Simulation summary

When ZnSiO3 [Pnma] is calculated with PBE, the hole mass (harmonic mean over directions) is 2.116 m_e, the shear modulus (Hill average) is 137.2 GPa, the Young's modulus (Hill average) is 345.4 GPa, the Poisson's ratio (Hill average) is 0.259 and the longitudinal speed of sound in a polycrystal is 8.788 km/s.
We ran PBE+D3(BJ) on TaMoAs2Cl2 [Cm] (+2.4% uniaxial strain along [001]) and found that its density of states within about 0.2 eV of the Fermi level is 0.493 states/eV per atom, its energy relative to the unstrained cell is 7.559 meV/atom and its uniaxial stress, positive in tension is 2.712 GPa.
When Sb2AlP2As [P3m1, trigonal] (with the lattice vectors of In2AlP2As) is calculated with r2SCAN, the mean distance to the nearest neighbour is 2.480 Å and the mean distance from the Sb site to its 4 nearest neighbours is 2.646 Å.
When ordered Cd0.5Zn0.5S [P3m1, trigonal] (P3m1-ordered, unlike-pair fraction 50%) is calculated with HSE06@PBE, the computed band gap is 2.44 eV.
When TaMnP2 [P-3m1, trigonal] is calculated with MACE-MPA-0 (machine-learned potential) (remark: without LO-TO splitting), the highest zone-center phonon frequency is 307 cm⁻¹.
When Al3Ga3As5Sb [P3m1, trigonal] is calculated with PBE, the lattice constant a is 4.120 Å, the lattice constant c is 20.20 Å, the density is 4.400 g/cm³, the mean distance to the nearest neighbour is 2.500 Å, the shortest distance from Ga to its first shell of neighbours is 2.496 Å and the longest distance from Ga to its first shell of neighbours is 2.676 Å.
When ZrSi7C8 [P3m1] is calculated with GFN1-xTB (tight binding), the volume is 12.0 Å³ per atom.
We ran PBE on a 2D form of HfSSe and found that its formation energy is -1.46 eV per atom.
We ran r2SCAN+rVV10 on B2NP [P-6m2] and found that its volume is 12.4 Å³ per atom.
When GeSSe [P3m1] is calculated with LDA, the elastic constant C44 is 13.15 GPa.
When GaInCu2S4 [I-4, tetragonal] ((001) biaxial strain, ε_∥ = -1.5%, ε_⊥ = 0) is calculated with r2SCAN, the computed band gap is 0.77 eV.
When Al2InScN4 [P3m1, trigonal] is calculated with LDA, the mean electron effective mass is 0.28 electron masses.
When SRO [C2/m, monoclinic] (-1% (100) biaxial strain) is calculated with MACE-MPA-0 (machine-learned potential), the volume is 13.2 Å³ per atom. Experiment gives unstrained SrRuO3 (Pnma) a volume of 12.08 Å³/atom (diffraction).
When Al4GaScN6 [Cm, monoclinic] is calculated with PBEsol (remark: doubtful), the hole mass (harmonic mean over directions) is 1.087 m_e.
When Ni6PtMn [Pmm2, orthorhombic] is calculated with PBEsol, the formation energy is -0.05 eV per atom.
We ran PET-OMat-S (machine-learned potential) on Ge2SbBiTe5 [P3m1, trigonal] (remark: doubtful: it includes the strain energy of another functional's geometry) and found that its formation energy is -0.12 eV per atom.